Simulation summary

Within G0W0 with spin-orbit coupling, tetragonal As₄B₅P [I-4] is found to have a computed bandgap of 1.99 eV.
Within hybrid DFT (HSE06), Ag3Sn2Si3P6 [I-43m] is found to have a computed bandgap of 0.51 eV.
Within hybrid DFT (HSE06), B3 BeTe is found to have a computed bandgap of 2.70 eV. Measurements on BeTe (F-43m) find a band gap of 2.7 eV (zincblende).
c-HfO₂ was studied in hybrid DFT (HSE06), where its computed bandgap equals 5.43 eV. Measurements on HfO2 (amorphous) find a band gap of 5.7 eV (electron energy loss spectroscopy).
Within r2SCAN+rVV10, rhombohedral In₂Sn₂Te₃ [R-3m] is found to have a computed bandgap of 0.00 eV.
Ti3GeO8 [P-4m2] was studied in r2SCAN+U, where its computed bandgap equals 2.58 eV.
Within DFT (r2SCAN), tetragonal CoSe₂Zn [P-4m2] is found to have a computed bandgap of 1.47 eV.
Within hybrid DFT (HSE06), monoclinic Co₅Ge₅Li₃Ta₂Ti₃ [C2] is found to have a computed bandgap of 1.68 eV.
Within hybrid DFT (HSE06), Be4SnAs11 [C2/m] is found to have a computed bandgap of 0.49 eV.
Within hybrid DFT (HSE06), orthorhombic GeO₄Pt [Cmmm] is found to have a computed bandgap of 1.25 eV.
rocksalt MgSe [Fm-3m] was studied in hybrid DFT (HSE06), where its computed bandgap equals 2.67 eV. When MgSe (zinc blende, F-43m) is measured, the band gap is 4.05 eV (300 K).
orthorhombic ordered GaSb₀.₅As₀.₅ [Pna2₁] was studied in hybrid DFT (HSE06), where its computed bandgap equals 1.07 eV. When GaSb0.5As0.5 (alloy, F-43m) is measured, the band gap is 0.81 eV.